DFT results

With LDA+SOC, we obtain for tetragonal Pb5SSe2Te2 in I4mm a volume per atom of 29 Å^3/atom.
With PBEsol, we obtain for hcp Cd in P63/mmc (at 3 GPa) a lowest Γ-point phonon frequency excluding acoustic modes (imaginary reported as negative) of 43.49 cm-1, an e-ph resistivity at room temperature (I ∥ ab) of 5.959 uOhm cm, a phonon-induced electrical resistivity in the c direction at room temperature of 7.872 uOhm cm, an electron-phonon mass enhancement parameter λ of 0.380 and a conduction-electron mean free path at room temperature of 19.28 nm. In the lab, Cd (P63/mmc) at ambient pressure shows a resistivity of 6.87 μΩ cm (single crystal, in the basal plane, 298 K) and an electron–phonon coupling constant of 0.38 (by McMillan's formula, inverted McMillan formula from Tc and the Debye temperature). In the lab, Cd (hcp, P63/mmc) at ambient pressure shows a resistivity of 7.79 μΩ cm (along c, 298 K).
Calculations on rhombohedral Ni2Co2Ru in R-3m with PBEsol yield a density of electronic states g(E) within roughly 0.2 eV on either side of the Fermi level of 1.218 states/eV per atom, a spin polarisation of the electronic states near the Fermi level of -35.96 %, a G_VRH of 121.6 GPa, a Hill-averaged Young's modulus of 314.2 GPa, a C11 of 450.1 GPa and a C12 of 181.9 GPa.
With HSE06, we obtain for orthorhombic BeHF in I212121 (remark: doubtful: two programs disagree under PBEsol) a cell parameter a of 4.181 Å and an avg. distance from F to its 2 NNs of 1.545 Å.
With LDA, we obtain for MgIn2ZrN4 in I-42m a mean high-frequency relative permittivity of 6.640, a long-wavelength index of refraction (isotropic average) of 2.577 and a birefringence n_∥ − n_⊥ relative to the optic axis of 0.039.
Calculations on trigonal B3P2Sb in P3m1 with PET-OMAD-S (machine-learned potential) yield a bulk modulus B_0 of 137 GPa.
Calculations on tetragonal TaP in I41md (-3.6% [001] uniaxial strain, lateral dimensions fixed) with PBEsol yield a lowest Γ-point phonon frequency excluding acoustic modes (imaginary reported as negative) of 151.2 cm-1.
With PET-OMat-S (machine-learned potential), we obtain for SrRhIrGe2 in I-4m2 a G_VRH of 54.24 GPa, a Hill-averaged Young's modulus of 133.9 GPa, a C11 of 178.2 GPa, a C12 of 62.28 GPa, a C13 of 52.88 GPa and a C33 of 99.12 GPa.
Calculations on VNb4 in R-3m with PBEsol yield a theoretical E_g of 0.0 eV.
Calculations on rhombohedral Mo4N3 in R-3m with r2SCAN yield a density of electronic states g(E) within roughly 0.2 eV on either side of the Fermi level of 0.577 states/eV per atom.
Calculations on trigonal SnLi2N2 in P-3m1 with PBEsol yield a theoretical E_g of 2.0 eV.
Calculations on cubic TaTlSr2O6 in Fm-3m with PET-MAD-S 1.6 (machine-learned potential) yield a speed of sound (longitudinal, polycrystalline) of 5.092 km/s, a polycrystalline shear wave velocity of 2.185 km/s and a θ_D^el of 302.2 K.
With PBEsol, we obtain for tetragonal Cu3AsTe4 in I-42m a lowest Γ-point phonon frequency excluding acoustic modes (imaginary reported as negative) of 53.41 cm-1.
Calculations on monoclinic Al2In2P3Sb in Cm with r2SCAN yield an E_f of -0.4 eV/atom.
With LDA, we obtain for orthorhombic Ga5NP4 in Imm2 (remark: doubtful: the gap is so narrow that the bands may be inverted) an average electron effective mass of 0.08 m_e.
With HSE06, we obtain for SrAg2Se2 in P-3m1 a theoretical minimum direct energy gap of 1.490 eV.
Calculations on orthorhombic In3ZrHf2 in Cmmm with PET-OMat-S (machine-learned potential) yield a volume per atom of 22 Å^3/atom.
Calculations on rhombohedral VTlF6 in R-3m with rVV10 yield a C13 of 9.84 GPa, a C33 of 48.65 GPa, a C44 of 3.86 GPa, a Voigt-Reuss-Hill Poisson ratio ν_VRH of 0.337, a speed of sound (longitudinal, polycrystalline) of 2.761 km/s and a polycrystalline shear wave velocity of 1.368 km/s.
Calculations on monoclinic Cu2B2S3Se in C2 (-1% (001) biaxial strain) with TASK yield a theoretical minimum direct energy gap of 2.125 eV.
Calculations on orthorhombic NiGe in Pnma (-3% (001) biaxial strain) with rMS-RPBEl yield a density of electronic states g(E) within roughly 0.2 eV on either side of the Fermi level of 0.360 states/eV per atom.
Calculations on Li2HgSiSe4 in I-4 with PBEsol yield a volume per atom of 24 Å^3/atom.
Calculations on tetragonal CaPb4Te5 in I4/mmm with PBEsol yield a volume per atom of 33 Å^3/atom.
Calculations on rhombohedral Al4CuRu in R-3m with HSE06 yield a volume per atom of 16 Å^3/atom.
Calculations on tetragonal AlCuSiSe4 in I-4 with DD-r²SCANH yield a theoretical minimum direct energy gap of 3.466 eV.
Calculations on cubic PdSrF6 in Fm-3m (+2% (001) biaxial strain) with PET-MAD-S 1.6 (machine-learned potential) (remark: without LO-TO splitting) yield a highest-frequency Γ mode without LO–TO splitting of 598 cm-1.
Calculations on Ga2AlP3 in I-4m2 (at 4.5 GPa) with M08-HX yield a theoretical minimum direct energy gap of 4.510 eV.
With MS0, we obtain for HgMg3Te4 in P-43m a volume per atom of 34 Å^3/atom.
Calculations on CaZnSi in P4/nmm with PBEsol yield a density of electronic states g(E) within roughly 0.2 eV on either side of the Fermi level of 0.193 states/eV per atom, a G_VRH of 41.29 GPa, a Hill-averaged Young's modulus of 101.1 GPa, a C11 of 124.0 GPa, a C12 of 20.88 GPa and a C13 of 39.10 GPa.
With HSE12s, we obtain for half-Heusler IrNbGe a theoretical E_g of 1.4 eV.
Calculations on monoclinic InTlRbCsO4 in P2/m with MACE-MPA-0 (machine-learned potential) yield a volume per atom of 18 Å^3/atom.
Calculations on orthorhombic ZnCd2SeTe2 in Cmc21 with r2SCAN yield a harmonic average of the effective mass of holes over crystal directions of 0.265 m_e.
With HSE06, we obtain for L10 FePt in P4/mmm (at 6 GPa) a volume per atom of 14 Å^3/atom. Experiment gives FePt (P4/mmm) at ambient pressure a volume of 13.70 Å³/atom (diffraction).